First-principles data

Formula; Symmetry; Case; Theory; Remark; Result; experiment
USb2; P4/nmm; +1.5% uniaxial strain along [110]; r2SCAN; -; magnetic moment 0.0 μB/atom; -
Cs4Na2SbP; P-6m2; -; PBEsol; -; CBM effective mass 0.16 mₑ; -
Hf2CoNiSi2Ge2; #6; Pm order with 50% unlike pairs; optPBE-vdW; -; electronic DOS in a window of about ±0.4 eV centered on the Fermi energy 0.387 states/eV per atom; -
Ta3W3Ti2; #71; at 16 GPa; r2SCAN; -; electronic DOS in a window of about ±0.2 eV centered on the Fermi energy 0.954 states/eV per atom; -
VMo6Cr; #65; -; optB88-vdW; -; electronic DOS in a window of about ±0.2 eV centered on the Fermi energy 0.657 states/eV per atom; -
MnFeZn2; I4/mmm; at 3 GPa; vdW-DF; -; atomic volume 13 Å³ per atom; -
Zr4AgIn3; #123; -; r2SCAN+SOC; -; ΔEf -0.3 eV/atom; -
GeZrO3; #99; -; HLE17; -; median of the energy distribution of optical transitions 6.813 eV; -
Rb3TaCO8; #8; -; PET-MAD-S 1.6 (machine-learned potential); -; atomic volume 17 Å³ per atom; -
L12 Ni3Sn; #221; -1% biaxial strain in the (001) plane; OFR2; -; atomic volume 12 Å³ per atom; unstrained Ni3Sn (Pm-3m): volume 13.03 Å³/atom (diffraction)
InAl4AsSb4; #44; -; optPBE-vdW; doubtful: it includes the strain energy of another functional's geometry; ΔEf -0.2 eV/atom; -
PdCu2F5; C2/m; -; SevenNet-l3i5 (machine-learned potential); without LO-TO splitting; highest-frequency Γ mode without LO–TO splitting 525 cm-1; -
MoCr4Al; #216; -; HSEsol; -; bulk modulus B0 271 GPa; -
Al2CsAgO4; #187; -; SevenNet-l3i5 (machine-learned potential); -; ΔEf -1.8 eV/atom; -
CoWAs2; #194; -; PBEsol; -; "elastic stiffness coefficient c33 357.0 GPa; elastic stiffness coefficient c44 155.2 GPa; polycrystalline Poisson's ratio ν (Hill average) 0.277; vL (polycrystal) 5.538 km s⁻¹; isotropic aggregate VS 3.078 km s⁻¹; Debye temperature ΘD from the average sound velocity 417.8 K"; -
wurtzite CdO; P63mc; started as wurtzite; SevenNet-l3i5 (machine-learned potential); -; "G_Hill 19.79 GPa; polycrystalline Young's modulus (Hill) 55.66 GPa; elastic stiffness coefficient c11 132.0 GPa; elastic stiffness coefficient c12 91.87 GPa; elastic stiffness coefficient c13 83.39 GPa; elastic stiffness coefficient c33 112.8 GPa"; -